crystal & symmetry & case & functional & remark & mean atomic volume [Å3/atom] & measured \\
\hline
WC-type hafnium monosulfide & - & - & DFT (LDA) & - & 16 & - \\
HgTl$_2$SiSe$_4$ & I-42m & - & PET-OMat-S (machine-learned potential) & - & 29 & - \\
NiCu$_2$SiO$_4$ & P2/m & - & PBE0 & - & 10 & - \\
Ir$_3$Rb$_2$CsSe$_6$ & Cm & - & hybrid DFT (HSE06) & - & 25 & - \\
GaLiSSe & I2$_1$2$_1$2$_1$ & - & r2SCAN+SOC & - & 22 & - \\
TaVNb2W2C6 & Amm2 & - & r2SCAN+rVV10 & - & 11 & - \\
TaPO$_5$ & P4/nmm & pressurized to 10 GPa & DFT (r2SCAN) & - & 11 & TaPO5 (P21/c) at ambient pressure: volume = 14.08 Å³/atom (diffraction) \\
Mg2TiSe4 & Fd-3m & at 1.5 GPa & PBEsol+U & - & 23 & - \\
ScCeSi & I4/mmm & under biaxial strain of -1% in the (001) plane & DFT-PBEsol & - & 22 & unstrained ScCeSi (I4/mmm): volume = 24.26 Å³/atom (diffraction) \\
Mn2Ga2Ge & P-3m1 & - & DFT (r2SCAN) & - & 15 & - \\
Ga$_3$AlCaO$_7$ & P1 & - & DFT (r2SCAN) & - & 13 & - \\
Cr4Al & C2/m & - & DFT (r2SCAN) & - & 12 & - \\
CdZnSr$_2$O$_2$Te$_2$ & Cm & - & DFT-PBEsol & - & 24 & - \\
MoNbAs$_2$ & Imm2 & - & r2SCAN+SOC & - & 17 & - \\
Zn$_2$STe & P3m1 & under biaxial strain of +2.4% in the (11-20) plane & PET-OMat-S (machine-learned potential) & - & 26 & - \\
K2CdSnO4 & I-4 & - & MACE-MPA-0 (machine-learned potential) & doubtful: it relaxed to a cell whose proportions differ from the given one's by over 8% & 19 & - \\
Sn2CP4 & Aea2 & - & PET-OMat-S (machine-learned potential) & - & 26 & - \\
rocksalt hafnium nitride & Fm-3m & uniaxially strained by -0.8% along [111] & hybrid DFT (HSE06) & - & 12 & unstrained HfN (Fm-3m): volume = 11.53 Å³/atom (diffraction) \\
BiSrBO$_4$ & C2/m & - & SevenNet-l3i5 (machine-learned potential) & - & 15 & - \\
TlCuTe & P4/nmm & - & rVV10 & - & 27 & - \\
NbMo4 & R-3m & - & PET-OMat-S (machine-learned potential) & - & 16 & - \\
CaSrO$_2$ & R-3m & under biaxial strain of -3% in the (11-20) plane & rigid-ion Morse (force field) & - & 15 & - \\
Al$_3$MgBa & I-4m2 & - & DFT-PBEsol & - & 24 & - \\
beta-lutetium pyrosilicate & - & under biaxial strain of +3% in the (100) plane & DFT (r2SCAN) & - & 13 & unstrained Lu2Si2O7 (C2/m): volume = 12.51 Å³/atom (293 K, diffraction) \\
Cu$_3$Rh & Pmm2 & - & DFT (r2SCAN) & - & 12 & - \\
In$_3$Pd$_2$ & P-3m1 & - & r2SCAN+SOC & - & 20 & - \\
InGa$_2$AsSb$_2$ & Imm2 & - & N12 & - & 28 & - \\
GaAl$_3$S$_4$Te$_2$ & Cm & - & PET-OMAD-S (machine-learned potential) & - & 25 & - \\
rock-salt BaTe & Fm-3m & at 0.5 GPa & DFT (r2SCAN) & - & 43 & BaTe (Fm-3m) at ambient pressure: volume = 42.62 Å³/atom (diffraction) \\
K₂TiH₆ & P6̄2m & - & WC & - & 11 & - \\
NbCrBa$_2$O$_6$ & Fm-3m & - & DFT (r2SCAN) & not the ground state & 13 & - \\
Sn$_4$RuIr$_3$La$_2$Ca$_2$ & Fmm2 & - & PET-MAD-S 1.6 (machine-learned potential) & - & 24 & - \\